First-principles data

formula	symmetry	functional	V/N [Å^3/atom]	expt.
AgAuF4	Fddd	DFT (r2SCAN)	15.0	AgAuF4 (I4/mcm): volume = 15.12 Å³/atom (diffraction)
Ca2 Mg1 Pt2 Sn3	Cm, #8	DFT (r2SCAN)	22.5	-
Al1 Zn2 Zr2	P4/mbm, #127	DFT (r2SCAN)	18.1	-
La2Rh2AuSi3	Amm2	DFT (r2SCAN)	19.5	-